Simulation summary

According to r²SCAN50, Ga2ZnTe4 (space group P-42m, No. 111) has a theoretical direct band gap of 3.617 eV. As measured, Ga2ZnTe4 (defect chalcopyrite, I-4) has a band gap of 1.35 eV (298 K).
According to r2SCAN, BaCaSe2O6 (space group R-3) has a cell volume per atom of 16.8 A^3/atom.
At the HSE06 level, InFeB2O6 (space group R-3) (+1% uniaxial strain along [11-20]) (remark: not the ground state) shows a magnetization M of 0.50 μ_B/atom.
According to r²SCAN+D3(BJ), Al2NP (space group R3m, No. 160) (-2.4% biaxial strain in the (0001) plane) has an E_strain of 14.90 meV atom⁻¹ and a mean in-plane stress (negative in compression) of -6.492 GPa.
According to PBEsol, zinc-blende AlP (space group F-43m, No. 216) (-1% uniaxial strain along [110]) has a theoretical direct band gap of 3.084 eV. Experiment gives unstrained AlP (cubic, F-43m) a smallest direct gap of 3.6 eV (4.2 K, at Γ point).
At the rev-vdW-DF2 level, 2H-NbS2 shows a DOS near EF (about ±0.2 eV) of 0.911 states/eV per atom.
At the LDA level, VK3O4 (space group Imm2, No. 44) shows a cell volume per atom of 17.7 A^3/atom. Measurements on VK3O4 (I-42m) find a volume of 17.82 Å³/atom (diffraction).
At the HSEsol level, AgSeO3 (space group P2_1/m, No. 11) shows an effective mass of electrons of 1.12 m0.
According to r2SCAN, AlGaBaSe4 (space group P4/nbm, No. 125) (-1.5% biaxial strain in the (001) plane) has a lowest zone-centre optic mode frequency (negative when imaginary) of 33.92 cm^-1.
At the PBEsol level, Hf2SrBa3S8 (space group C2, No. 5) shows a theoretical Eg of 2.80 eV.
According to HSE06, Co3Ir5 (space group P4/mmm, No. 123) (remark: without LO-TO splitting) has a highest phonon wavenumber at q = 0 (without LO–TO splitting) of 250 cm^-1.
According to HSE06, TiLi2K2S4 (space group C222, No. 21) has a formation enthalpy of -1.49 eV/atom.
According to SevenNet-0 (machine-learned potential), RbGdO2 (space group R-3m, No. 166) (remark: without LO-TO splitting) has a highest phonon wavenumber at q = 0 (without LO–TO splitting) of 474 cm^-1.
According to MACE-MPA-0 (machine-learned potential), PtTa (space group Amm2, No. 38) has a compression modulus of 245 GPa.
At the GFN1-xTB (tight binding) level, AlGa2As3 (space group P3m1, No. 156) (+3.6% biaxial strain in the (0001) plane) shows an E_strain of 21.84 meV atom⁻¹ and a mean in-plane stress (negative in compression) of 3.930 GPa.
At the PET-OMAD-S+D3(BJ) (machine-learned potential) level, AlSb (space group Pa-3) shows a maximum zone-centre phonon frequency ω_max of the modelled cell of 310.8 cm^-1.
According to SCAN+rVV10, HfCuGa (space group P-6m2) has a formation enthalpy of -0.51 eV/atom.
According to HSEsol, Al3Ga2InSb6 (space group P3m1, No. 156) (at 2 GPa) has a theoretical direct band gap of 0.911 eV.
At the LDA level, Rh2CoSb (space group I4/mmm) shows a magnetization M of 0.51 μ_B/atom. In experiments on it, the saturation moment per atom is 0.65 μB (tetragonal D0_22 Heusler, single crystal, 2 K, magnetometry).
According to AM05, Sc2ZnO4 (space group R3m) has an effective mass of electrons of 0.80 m0.
According to LDA, Sn3Mg4Ca4Ge (space group I4mm, No. 107) has an energy of mixing ΔE_mix (reference states: CaMgSn and CaMgGe, both in space group P4/nmm) of 8.706 meV atom⁻¹.
At the r²SCAN+rVV10 level, AlNiPdTi (space group F-43m, No. 216) shows a theoretical Eg of 0.00 eV.
According to optPBE-vdW, Ni3Si2 (space group R-3m, No. 166) has a theoretical Eg of 0.00 eV.
According to LDA, Ni2AgSn2 (space group P3m1) has a theoretical Eg of 0.00 eV.